First-principles data

AgCu (P4/nmm, tetragonal), at the lattice parameters of RhCu by r²SCAN -> average DOS within approximately ±0.2 eV of the Fermi level 0.246 states/eV per atom
Ga$_{4}$AlN$_{2}$As$_{3}$ (R3m, rhombohedral) by HSE -> formation energy -0.24 eV per atom
Cu$_{2}$SnCl$_{6}$ (R3, rhombohedral) by r2SCAN+D3(BJ) -> lowest optical phonon frequency at Γ (imaginary shown as negative) 65.07 cm^-1
SrBiAsO6 (P312) by GGA-PBEsol -> lowest optical phonon frequency at Γ (imaginary shown as negative) 106.7 cm^-1
TaCuAl (P-62m), on the lattice of TaIrAl by LDA -> calculated E$_{g}$ 0.00 eV
TbCuP$_{2}$ (I$\bar{4}$m2, tetragonal) by PET-OMat-S (machine-learned potential) -> cell volume per atom 17.8 A^3/atom
D022 VPd3 (I4/mmm), +2% biaxial strain in the (001) plane by HSE -> calculated E$_{g}$ 0.00 eV
Al5N2P3 (Imm2) by PET-OMat-S (machine-learned potential) -> cell volume per atom 16.0 A^3/atom
InGa$_{2}$PAs$_{2}$ (I$\bar{4}$m2, tetragonal) by GGA-PBEsol (remark: doubtful) -> phonon thermal conductivity along the c-axis at 300 K 14.20 W/(m·K)
ScAuGe (P6$_{3}$mc, hexagonal), under uniaxial strain of +0.5% in the [11$\bar{2}$0] direction by GGA-PBEsol -> a-axis lattice constant 4.307 Å, unit-cell edge length c 6.781 Å, density ρ 9.554 g/cm^3, mean nearest-neighbour (NN) spacing 2.659 Å, shortest Ge nearest-neighbour distance 2.576 Å, largest Ge–ligand distance in the first coordination shell 3.205 Å; vs experiment: unstrained ScAuGe (P63mc): a = 4.308 Å (Guinier powder X-ray diffraction)
NbPt$_{4}$ (I4/m, tetragonal) by HSE -> cell volume per atom 15.4 A^3/atom
Al$_{2}$Ga$_{2}$AsSb$_{3}$ (Pmm2, orthorhombic) by HSE -> density ρ 4.783 g/cm^3, mean nearest-neighbour (NN) spacing 2.572 Å, a-axis lattice constant 4.272 Å, unit-cell parameter b 8.553 Å, unit-cell edge length c 6.021 Å, average distance from Ga to its 4 nearest neighbors 2.614 Å
Fr$_{2}$Ga$_{2}$P$_{2}$O (C2/m, monoclinic), at the lattice parameters of Fr$_{2}$Ga$_{2}$As$_{2}$O by AM05 -> calculated E$_{g}$ 0.78 eV
wurtzite CdSe (P63mc), +0.8% biaxial strain in the (11-20) plane by B3PW91 -> calculated direct band gap 1.592 eV; vs experiment: unstrained CdSe (P63mc): band gap 1.7 eV (300 K)
YRhInGa$_{4}$ (P4/mmm, tetragonal) by r²SCAN -> bulk resistivity at room temperature 14.9 μΩ cm
Sr2Ga2Si2PN5 (P1), on the lattice of Sr2Al2Si2PN5 by r²SCAN -> mean nearest-neighbour (NN) spacing 1.932 Å, Ga-site bond distance averaged over the first neighbor shell 1.948 Å